KPdAs (P4/nmm) was studied in r²SCAN+rVV10, where its magnetization M equals 0.00 μB/atom.

Within DFT-r2SCAN, BLaS3 (Pna21) is found to have a volume of 21.3 Å3/atom.

the H3C–Si–O–Si(NH)–SH surface dimer was studied in VASP (PBE, initial state), where its ΔBE(N 1s) equals -0.16 eV and its right-atom Si 2p BE shift equals 0.81 eV.

Ge2InPtTh (I4mm) was studied in r²SCAN+rVV10, where its D_calc equals 10.79 g/cc, its cohesive energy per atom equals 5.22 eV per atom and its N(EF) equals 0.327 per eV per atom.

PON (C2/c) was studied in DFT-r2SCAN, where its magnetization M equals 0.00 μB/atom.

Cu3Zn2S4 (Pm) (no spin) was studied in DFT-r2SCAN, where its volume equals 17.7 Å3/atom.

Within DFT-r2SCAN, Cl4CuY (I41/a) is found to have a magnetization M of 0.00 μB/atom.

Within a learned potential, on a structure that the potential relaxed and DFT didn't, Rh2Sn2Sb (P63/mmc) is found to have a mean atomic volume of the structure optimised with a machine-learned potential and not with DFT of 19.90 Å3/atom, a ΔEf with both energy and relaxation from an ML potential instead of DFT of -0.464 eV per atom and a MLIP energy above competing phases (MLIP-relaxed structure, no DFT relaxation) of 74 meV/atom.

Within DFT-r2SCAN, Ag5CuPd2 (P4/mmm) is found to have a D_calc of 10.61 g/cc, an energy relative to competing phases of 25 meV/atom, a cohesive energy per atom of 3.36 eV per atom and a N(EF) of 0.28 per eV per atom.

Within our DFT code (PBEsol), Si: the Si(001) surface with 2 C and 1 O added, structure b377ec is found to have an energy change from the start of -0.88 eV.

Pb2ScNbO6 (R3) was studied in DFT-r2SCAN, where its volume equals 13.6 Å3/atom.

mercuric bromoiodide (Pmmn) was studied in DFT-HSE06, where its calculated direct band gap equals 1.88 eV. Experiment gives HgIBr (alloy, Cmc21) a band gap of 2.7 eV (approximate absorption edge from UV-vis diffuse reflectance).